Simulation summary

GGA-PBEsol predicts that the (110) face of B2 TiZn (8.8 Å thick film) has an E_surf of 2.11 J/m^2.
r²SCAN predicts that the (111) face of vacancy-ordered double perovskite Cl6Cs2Mo (space group Fm-3m) (6.1 Å thick film) has a magnetic moment of 0.22 μB per atom.
GGA-PBE predicts that the point defect Li(Zn) (site 4 of 8) in S7SeZn8 (space group P3m1) (x_Li = 12.5%) (remark: doubtful: the moment doesn't fit the electron count, so bands are partly filled on this k-mesh) has a calculated widest DOS gap near the Fermi level E_F of 1.467 eV and a calculated HOMO-LUMO energy gap ΔE_HL of 0.000 eV.
rev-vdW-DF2 gives TiPtSe3Te (space group Cm) an electronic DOS in a window of about ±0.2 eV centered on the Fermi energy of 0.269 states/eV per atom.
r²SCAN gives the (10-10) face of wurtzite InP (space group P6_3mc) (10.8 Å thick film) an ionization potential (IP) of 5.36 eV. Measurements on InP (F-43m) find an ionisation energy of 5.75 eV.
DFT-LDA predicts that TaNbC2 (space group P-6m2) has an E_form of -0.44 eV/atom.
rev-vdW-DF2 gives a sheet of HfPt3Se4Te4 (space group P3m1) (2 layers) (remark: doubtful) an ionization potential (IP) of 5.54 eV.
HSE gives the point defect Vac(S)⁰ in zinc-blende BeS (space group F-43m) (54-atom supercell) a calculated widest DOS gap near the Fermi level E_F of 2.738 eV and a calculated HOMO-LUMO energy gap ΔE_HL of 2.738 eV. In the lab, undoped BeS (F-43m) shows a band gap of 5.5 eV.
GGA-PBE predicts that baddeleyite-type HfO2 has a unit-cell parameter a of 5.161 Å, a lattice parameter b of 5.212 Å and a lattice parameter c of 5.353 Å. Experiment gives it a = 5.116, b = 5.172, c = 5.295 Å (on the paper's own axes).
PW91 gives Al3In2N6Sc (space group Cm) a harmonic average of the effective mass of holes over crystal directions of 1.109 m_e.
MACE-MPA-0 (machine-learned potential) gives the (001) face of Ge (4.3 Å thick hydrogen-passivated film) an excess energy per unit surface area vs. the bulk and free H2 molecules of 0.570 J/m^2.
PBE+D3(BJ) predicts that the (11-20) face of CGeSiSn (space group P3m1) (5.6 Å thick film) has an electronic DOS in a window of about ±0.2 eV centered on the Fermi energy of 0.324 states/eV per atom.
AM05 gives AlCuNi (space group Cm) an electronic DOS in a window of about ±0.2 eV centered on the Fermi energy of 0.508 states/eV per atom.
MACE-MPA-0 (machine-learned potential) predicts that the (11-20) face of AgAl2Ni (space group R3m) (5.7 Å thick film) has an E_surf of 1.08 J/m^2.
GGA-PBEsol gives the (010) face of AlO2Rb (space group Pna2_1) (4.0 Å thick film) (remark: doubtful: it includes the strain energy of another functional's geometry) an E_surf of 1.14 J/m^2.
SevenNet-0 (machine-learned potential) predicts that CoAuSb4 (space group P2/m) has a lowest zone-center optical phonon frequency (negative if imaginary) of 34.01 cm-1.